First-principles data

Ba2Zn2AsSbF2 (P4mm), -1.5% uniaxial strain along [100]; r2SCAN+rVV10 (remark: doubtful: the gap is so narrow that the bands may be crossed or inverted); computed smallest direct gap 0.092 eV
Cu2HgSiSeS2Te (Cm), uniaxially strained by -1.5% along [100]; WC; computed smallest direct gap 0.296 eV
Cu2ZnSiSe2Te2 (Fmm2), uniaxially strained by -2% along [001]; HISS; computed smallest direct gap 1.453 eV; elastic strain energy 1.558 meV per atom; σ_uniaxial (tensile > 0) -1.026 GPa
BiInS3 (P2_1/m), +1.6% equibiaxial strain in (010), other strain components zero; HSE06; computed smallest direct gap 2.354 eV; vs expt.: BiInS3 (Pnma): band gap 1.3 eV (film, 500 nm, optical absorption)
NaAlS2 (C2); PBEsol; computed smallest direct gap 3.399 eV
8H-carborundum (P6_3mc); HSE06; computed smallest direct gap 3.853 eV; vs expt.: SiC (cubic, F-43m): smallest direct gap 6.0 eV (300 K)
In3AlSb2As2 (C2); HSEsol+SOC; computed smallest direct gap 0.701 eV; mh* (harmonic average over directions) 0.094 m_0
InGa3P3Sb (R3m), (0001) in-plane biaxial strain of +1%; HSE06; computed smallest direct gap 0.354 eV; elastic strain energy 2.295 meV per atom; avg. in-plane stress (+ = tension) 1.529 GPa
Mg2In3GaO8 (R-3m), -3.6% biaxial strain in the (11-20) plane, other dimensions held; HSE06; computed smallest direct gap 4.061 eV
rubidium bisulfide (Cmcm), at the lattice parameters of KHS; HSE06; computed smallest direct gap 4.452 eV
ordered Cd0.25Zn0.75O (P-4m2), uniaxially strained by -1% along [001]; optB86b-vdW; computed smallest direct gap 0.271 eV; vs expt.: Cd0.25Zn0.75O (alloy, P63mc): band gap 2.46 eV (film, near-band-edge luminescence)
PbCd2S3 (Imm2), uniaxially strained by +4.5% along [001]; AM05; computed smallest direct gap 2.010 eV
BeAg2PbSe4 (I-4); r2SCAN (remark: doubtful: the gap is so narrow that the bands may be crossed or inverted); computed smallest direct gap 0.141 eV
BaPb3S4 (Cmmm), uniaxially strained by +1.6% along [010]; HSE06; computed smallest direct gap 1.423 eV
elemental silicon (P2_1/m), at 2 GPa; GFN1-xTB (tight binding); computed smallest direct gap 0.328 eV; vs expt.: Si (Fd-3m) at ambient pressure: smallest direct gap 3.4 eV (298 K, at Γ)
BaZn2O3 (Immm); HSE06; computed smallest direct gap 3.633 eV